Computed values

Gd3(OH)3S3·H2O (Cm) by r²SCAN+rVV10 → atomic volume 13.8 Å^3/atom
As1 Ba1 Cu1 (P6₃/mmc) by HSE06 → atomic volume 25.4 Å^3/atom
Ac1 Li2 N3 Ra2 (P3m1) by rev-vdW-DF2 → atomic volume 21.7 Å^3/atom
K1 Mn1 O2 (Pmma) by r²SCAN+U+rVV10 → atomic volume 12.9 Å^3/atom
Be1 F3 K1 (P2₁2₁2₁) by PBE → atomic volume 15.7 Å^3/atom
Fe2 Hf1 P1 (I4/mmm) by r2SCAN → atomic volume 12.6 Å^3/atom
La3 Rh3 Sb4 (I-43d) by r2SCAN → atomic volume 24.7 Å^3/atom
Li2 Mg1 Tl1 (Fm-3m) by r2SCAN → atomic volume 18.8 Å^3/atom; vs lab value: volume 19.68 Å³/atom (diffraction)